DFT results

At the GLLB-SC level, alpha-germanium(II) selenide shows a calculated lowest direct bandgap of 1.748 eV. As measured, it has a smallest direct gap of 1.15 eV (single crystal, room-temperature absorption).
At the rev-vdW-DF2 level, the ordered Hf₀.₅Zr₀.₅O₂(100) surface (space group Cmmm, no. 65) (6.9 Å film) (remark: doubtful: the cell isn't fully relaxed) shows a calculated lowest direct bandgap of 3.962 eV.
According to HSE06+D3(BJ), the ordered InP₀.₅Sb₀.₅(112̄0) surface (space group P3m1, no. 156) (8.9 Å film) has a calculated lowest direct bandgap of 1.650 eV.
At the DFT-PBEsol level, the ordered Zr₀.₅Ti₀.₅O₂(001) surface (space group P2₁, no. 4) (15.2 Å film) shows a calculated lowest direct bandgap of 2.641 eV. In experiments on bulk Zr0.5Ti0.5O2 (alloy, Pbcn), the band gap is 3.65 eV (diffuse reflectance at room temperature).